First-principles data

KAg (space group #166) by rev-vdW-DF2 -> exfoliation energy 10.17 meV/Å²
HgCd$_{15}$Zn$_{16}$Se$_{32}$ (space group #119) by HSEsol -> net magnetic moment 0.00 μB/atom
ScRhSb (space group #62) by DFT (PBEsol) -> formation energy -0.94 eV/atom
Ag2CdSiTe4 (space group I-4) by r2SCAN+rVV10 -> bulk modulus 47 GPa
CaTa4O11 (space group P6322), interstitial Mg by the study of a defect (r2SCAN, against HSE06's band edges, with one trapped carrier's self-interaction removed) -> defect's formation energy in mid-gap, under the growth that favours it -1.32 eV, interstitial's formation energy in mid-gap, from its element -3.40 eV
Ag2SiSe3 (space group P21/c), (001) surface by r2SCAN meta-GGA -> ionization energy 5.45 eV
MgGeAs2 (space group I-42d), (110) surface by HSE06, as a correction to r2SCAN+rVV10 -> ionisation energy by HSE06 5.35 eV, electron affinity by HSE06 at the most stable face 3.57 eV
Y$_2$HfO$_5$ (space group #63) by r2SCAN meta-GGA -> formation energy -3.84 eV/atom
Zr$_2$Ga$_2$AlC$_4$ (space group #194) by r2SCAN meta-GGA -> formation energy -0.32 eV/atom
MoSi$_{15}$F$_{64}$ (space group #215), (100) slab by r2SCAN+rVV10 -> surface energy 0.12 J/m2
Na8Tl7Ni8CoF48 (space group P312), (001) surface by r2SCAN meta-GGA -> surface energy 0.30 J/m2
double perovskite Ba$_2$InNbO$_6$ by r2SCAN meta-GGA -> net magnetic moment 0.00 μB/atom
BaPr$_2$PdO$_5$ (space group #127), (101) slab by the study of adsorption in HSE06 (starting from r2SCAN's structures) -> adsorption energy of H by HSE06 -1.19 eV
Ba$_2$ZnV$_2$O$_8$ (space group #14) by r2SCAN meta-GGA -> volume 15.2 Å³/atom; vs measured: volume = 15.12 Å³/atom (diffraction)
Ni$_2$ZrGe (space group #14) by r2SCAN meta-GGA -> net magnetic moment 0.00 μB/atom
johachidolite CaAlB$_3$O$_7$ by r2SCAN meta-GGA -> formation energy -2.96 eV/atom
monoclinic wolframite ScNbO$_4$ by r2SCAN meta-GGA -> elongation of the equilibrium shape 1.223, flatness of the equilibrium shape 1.2, share of the equilibrium shape on its main form of face 23 %, mean surface energy of the equilibrium shape 1.16 J/m², formation energy of a 5 nm particle -3.252 eV per atom, sphericity of the equilibrium shape 0.93
pyrochlore Sc$_2$Ge$_2$O$_7$ by r2SCAN meta-GGA -> formation energy -2.77 eV/atom
Ag8Cd3Ge4TaTe12Se4 (space group Cm), (001) surface by r2SCAN+rVV10 -> surface energy 0.31 J/m2
InSbTe (space group #62) by r2SCAN+rVV10 -> calculated band gap 0.75 eV
K$_3$SbTe$_3$ (space group #198), neutral vacant K site, K-rich regime by r2SCAN+rVV10 -> formation energy 3.32 eV
ZrTiN$_2$ (space group #166), Ar at an interstitial site by r2SCAN meta-GGA (remark: with the framework broken) -> binding energy of one added Ar atom -12.75 eV
CdInSbTe (space group #160) by r2SCAN meta-GGA -> volume 35.3 Å³/atom
langasite-type Ba$_3$Ga$_3$NbSi$_2$O$_{14}$ by the Bethe-Salpeter equation (on r2SCAN's bands) -> binding energy of the lowest singlet exciton by the Bethe-Salpeter equation 1.573 eV, height of the first bright exciton above the lowest singlet 0.000 meV, separation of the lowest singlet from the first that isn't dark 0.000 meV, total oscillator strength of the first bright exciton 0.27 per nm³, best-polarised oscillator strength of the first bright exciton 0.8 per nm³, height of the lowest singlet exciton above the lowest triplet 286.6 meV
Cu$_8$Mg$_4$Ge$_4$NTe$_{15}$ (space group #8) by HSEsol -> density 5.60 g/cm³, energy above competing phases 84 meV/atom
Ti$_2$WIn (space group #225), (110) slab by r2SCAN meta-GGA -> work function 4.58 eV
SrMgAg$_2$ (space group #194) by r2SCAN+rVV10 -> volume 25.5 Å³/atom
cubic Laves phase SrPd$_2$ (space group #227) by r2SCAN meta-GGA -> bulk modulus 91 GPa
SrCa$_7$V$_8$O$_{16}$ (space group #5) by r2SCAN meta-GGA -> bulk modulus 148 GPa
pyrochlore Tm$_2$Sn$_2$O$_7$ by r2SCAN meta-GGA -> density 8.37 g/cm³, energy above competing phases -32 meV/atom
OsGe32Si31 (space group P-43m) by r2SCAN meta-GGA -> bulk modulus 85 GPa
HfMoC$_2$ (space group #160) by r2SCAN meta-GGA -> formation energy -0.54 eV/atom